rhombohedral Ga$_{4}$In$_{3}$P$_{3}$As$_{4}$ in R3m, #160
functional: GGA-PBEsol
volume: 23.9 Å³/atom

Pu4YCo3 in I4/mcm
functional: r²SCAN
remark: doubtful
volume: 21.2 Å³/atom

tetragonal Lu$_{5}$CSe$_{4}$ in I4/m, #87
functional: r²SCAN
volume: 20.8 Å³/atom

C8H6I4 in P-1, at 3 GPa
functional: r2SCAN+D3(BJ)
volume: 14.3 Å³/atom

cubic Zn$_{7}$Cu in Fm$\bar{3}$m, #225
functional: GGA-PBEsol
volume: 13.6 Å³/atom

Sc2Zn5Pb in Amm2
functional: r²SCAN
volume: 18.1 Å³/atom

hexagonal SnTe$_{2}$ (tin ditelluride) in P6$_{3}$mc, #186
functional: r2SCAN+D3(BJ)
remark: doubtful
volume: 31.7 Å³/atom

orthorhombic MoTi$_{3}$Si$_{4}$ in Pmmm, #47, (001) in-plane biaxial strain of -3%
functional: r²SCAN
volume: 14.0 Å³/atom

hexagonal TiO$_{2}$ (titanium dioxide) in P6$_{3}$/mmc, #194
functional: PET-OMat-S (machine-learned potential)
volume: 24.8 Å³/atom
experiment: TiO2 (P42/mnm): volume = 10.38 Å³/atom (diffraction)

monoclinic Cu$_{7}$Ru$_{3}$ in Cm, #8
functional: SevenNet-l3i5 (machine-learned potential)
volume: 12.7 Å³/atom

triclinic NbTa$_{3}$O$_{6}$ in P$\bar{1}$, #2, +2.4% uniaxial deformation along [100]
functional: GGA-PBEsol
volume: 13.6 Å³/atom

monoclinic CrNb$_{2}$HfC$_{4}$ in C2/m, #12
functional: r²SCAN
volume: 11.1 Å³/atom

monoclinic SnZrS$_{2}$Se$_{2}$ in Cm, #8, (010) in-plane biaxial strain of -3%
functional: r²SCAN
volume: 24.6 Å³/atom

moganite (SiO2) in C2/c, -3% uniaxial strain along [100]
functional: SevenNet-0 (machine-learned potential)
volume: 13.5 Å³/atom
experiment: unstrained SiO2 (C2/c): volume = 12.67 Å³/atom (298 K, diffraction)

BaPt3B in P4mm
functional: AM05
volume: 16.9 Å³/atom

orthorhombic PbSrCu$_{2}$Lu$_{2}$S$_{6}$ in Amm2, #38, -1.5% uniaxial deformation along [100]
functional: GGA-PBEsol
volume: 20.0 Å³/atom

orthorhombic Co$_{2}$TaY$_{2}$ in Immm, #71, (001) in-plane biaxial strain of -3%
functional: SOGGA
volume: 17.9 Å³/atom

tetragonal LiGaS$_{2}$ (lithium thiogallate) in I$\bar{4}$2d, #122
functional: vdW-DF2
volume: 21.7 Å³/atom
experiment: LiGaS2 (Pna21): volume = 20.01 Å³/atom (diffraction)

trigonal Ca$_{2}$H$_{3}$Br in P$\bar{3}$m1, #164, -0.8% uniaxial deformation along [0001]
functional: HSE
volume: 15.1 Å³/atom

Cr2Te in Cmcm
functional: PET-OMat-S (machine-learned potential)
remark: doubtful: it relaxed to a cell whose proportions differ from the given one's by over 8%
volume: 19.8 Å³/atom

trigonal PdAg$_{8}$ in P$\bar{3}$m1, #164
functional: SG4
volume: 16.4 Å³/atom

rhombohedral Y$_{4}$N$_{3}$ in R$\bar{3}$m, #166, under 4 GPa
functional: SevenNet-0 (machine-learned potential)
volume: 17.3 Å³/atom

triclinic C$_{6}$H$_{5}$FN$_{2}$ in P$\bar{1}$, #2
functional: r2SCAN+D4
volume: 10.1 Å³/atom

khatyrkite (CuAl$_{2}$)
functional: GGA-PBEsol
volume: 14.4 Å³/atom
experiment: volume = 14.96 Å³/atom (diffraction)